Simulation summary

orthorhombic Al₄PAs₃ [No. 38] by PET-OMAD-S+D3(BJ) (machine-learned potential) → volume 21.6 Å3/atom
2H delafossite YCuO₂ by DFT (PBEsol) → calculated Eg 2.68 eV [lab value: YCuO2 (phase not stated): optical gap = 3.5 eV]
cubic Sc₅AgS₈ [No. 216], biaxially strained by +1% in the (111) plane by HSE06 hybrid DFT → calculated direct band gap 2.427 eV, strain energy per atom 1.458 meV atom⁻¹, avg. in-plane stress (+ = tension) 1.156 GPa
MgHfPb2O6 [F-43m] by MACE-MPA-0 (machine-learned potential) (remark: without LO-TO splitting) → highest-frequency Γ mode without LO–TO splitting 803 cm-1
rhombohedral Mn₆Te₅S [No. 155] by r2SCAN meta-GGA (remark: not the ground state; doubtful: it relaxed to a cell whose proportions differ from the given one's by over 8%) → net spin moment 2.48 μB per atom
cubic MgZrIrIn [No. 216] by DFT-LDA → bulk modulus 156 GPa
tetragonal Ca₂MgPd₄Al₃ [No. 115] by DFT (PBEsol) → volume 19.1 Å3/atom
K2Sn4SeS7 [P1], +2% biaxial strain in the (010) plane by HSE06 hybrid DFT → calculated direct band gap 2.850 eV
tetragonal Ti₂Nb₃Ru₅ [No. 123], +4.5% [001]/[110] shear strain by r2SCAN meta-GGA → calculated Eg 0.00 eV
skippenite (Bi₂Se₂Te) [No. 166] by HSE06+D3 → volume 30.9 Å3/atom [lab value: volume = 29.43 Å³/atom (diffraction)]
triclinic C₆H₂₃N₃NiO₇S [No. 2] by rMGGAC → maximum local spin moment 1.716 μ_B
TeI4 [I41/amd] by PBE0@PBE → calculated Eg 3.05 eV
ScCo3B2 [P6/mmm] by WC → DOS within ~0.2 eV of EF 0.508 states/eV per atom
La6Bi3PSe2 [C2/m] by r2SCAN meta-GGA → theoretical density 7.036 g/cc, mean distance to the closest neighbouring atom 3.119 Å, a 19.66 Å, unit-cell parameter b 4.506 Å, lattice parameter c 9.030 Å, conventional unit-cell parameter β 103.2 °
Mn2Ga3 [P-3m1], no spin by RPA@PBEsol (remark: doubtful: it includes the strain energy of another functional's geometry) → energy relative to the FM-initialized state 180.0 meV per Mn atom
rhombohedral GaB₄N₃P₂ [No. 160] by evGW@r²SCAN → calculated direct band gap 2.234 eV, median optical excitation energy 9.109 eV